First-principles data

Experimentally, unstrained BiSbO4 (C2/c) has a volume of 12.86 Å³/atom (293 K, diffraction). Within CHGNet 0.3.0 (machine-learned potential), BiSbO4 in Cmmm (+0.8% uniaxial strain along [001]) is found to have an average volume per atom of 14.7 Å^3/atom.

Within HSE06+D3(BJ), Ag4ClI3 in Cm (at 0.5 GPa) is found to have a calculated band gap of 2.35 eV.

Within DFT (r2SCAN), orthorhombic CdZnSn4O10 in #38 ((010)-plane biaxial strain: +2%) (remark: doubtful) is found to have a strain energy per atom of 7.871 meV atom⁻¹.

trigonal ordered Si0.5Ge0.25Sn0.25 in #156 was studied in DFT-PBE, where its density of electronic states g(E) within roughly 0.2 eV on either side of the Fermi level equals 0.106 states/eV per atom.

Within DFT-PBE, monoclinic ScAlO3 in #12 (remark: doubtful) is found to have a hole conductivity effective mass (directional harmonic mean) of 2.323 m_0.

Within rev-vdW-DF2, NbMoSeTe3 in P3m1 is found to have a density ρ of 7.274 g/cm3, an average distance from each atom to its closest neighbor of 2.710 Å, an a of 3.533 Å, a c of 13.74 Å and a ⟨dNN⟩ (Nb site, 6-fold coordination) of 2.787 Å.

Within DFT-PBE, orthorhombic Te2SO9 in #65 (at 8 gigapascals) is found to have a density of electronic states g(E) within roughly 0.4 eV on either side of the Fermi level of 0.208 states/eV per atom.

Within PET-MAD-S 1.6+D3(BJ) (machine-learned potential), wurtzite MgTe in P63mc is found to have a C44 of 10.55 GPa, a Poisson's ratio νH in the Hill approximation of 0.345, a polycrystalline P-wave velocity of 3.712 km/s, a S-wave velocity of the polycrystalline material of 1.805 km/s and a θD^el of 187.9 K.

rhombohedral ordered Sc0.75Ga0.25N in #166 was studied in DFT-PBEsol, where its hole conductivity effective mass (directional harmonic mean) equals 0.655 m_0.

tetragonal InGa2N2As in #119 was studied in RPBE+D3, where its density of electronic states g(E) within roughly 0.2 eV on either side of the Fermi level equals 0.116 states/eV per atom.

Within DFT-PBEsol, trigonal SnZrWSe6 in #156 is found to have a density of electronic states g(E) within roughly 0.2 eV on either side of the Fermi level of 0.237 states/eV per atom.

trigonal Cd5ZnS2Se4 in #156 was studied in Stillinger-Weber (force field), where its polycrystalline shear modulus in the Voigt-Reuss-Hill approximation equals 33.59 GPa, its polycrystalline Young's modulus (Hill) equals 84.51 GPa, its C11 equals 109.1 GPa, its C12 equals 37.31 GPa, its C13 equals 31.64 GPa and its C33 equals 105.1 GPa.

monoclinic Ni3Sn2Sb2 in #8 ((001)-plane biaxial strain: +1.5%) was studied in DFT-PBEsol, where its distance from nickel to the furthest atom in its first coordination sphere equals 2.856 Å and its relative change in the (001) interplanar spacing equals -1.325 %.

monoclinic MgCuW2O8 in #3 was studied in CHGNet 0.3.0 (machine-learned potential) (remark: without LO-TO splitting), where its maximum zone-center phonon frequency (no LO-TO splitting) equals 771 cm-1.

Within GFN1-xTB (tight binding), orthorhombic ordered Si0.5Ge0.5 in #51 ((001)-plane biaxial strain: +0.5%) is found to have an average volume per atom of 23.2 Å^3/atom.

rhombohedral BiInGa2O6 in #146 was studied in DFT-PBE, where its effective mass of electrons equals 0.63 m_0.

Within PET-OMAD-S+D3(BJ) (machine-learned potential), an ultrathin sheet of Sb2Te3 (+0.5% in-plane biaxial strain) (remark: without LO-TO splitting) is found to have a maximum zone-center phonon frequency (no LO-TO splitting) of 182 cm-1.

trigonal Al6P5As in #156 (at 1 gigapascals) was studied in DFT-PBE, where its hole conductivity effective mass (directional harmonic mean) equals 0.393 m_0.

monoclinic TiSiO4 in #14 was studied in rigid-ion Morse (force field), where its average volume per atom equals 9.4 Å^3/atom.

Within DFT (LDA), AuCuBrI in P3m1 (remark: doubtful: it includes the strain energy of another functional's geometry) is found to have an E_form of -0.20 eV atom⁻¹.

Within DFT (LDA), tetragonal CdGeS2 in #140 is found to have a density of states at the Fermi level of 0.352 states/eV per atom.

Within GFN1-xTB (tight binding), anti-CdI2-type Ti2O in #164 ((0001)-plane biaxial strain: +1.5%) is found to have an average volume per atom of 12.8 Å^3/atom.

trigonal In2BP3 in #156 was studied in PET-OMAD-S (machine-learned potential), where its E_form equals 0.11 eV atom⁻¹.

trigonal ordered HfSe0.5Te1.5 in #156 (at the lattice parameters of Mo2SeTe3) was studied in DFT (LDA), where its density of electronic states g(E) within roughly 0.2 eV on either side of the Fermi level equals 0.767 states/eV per atom.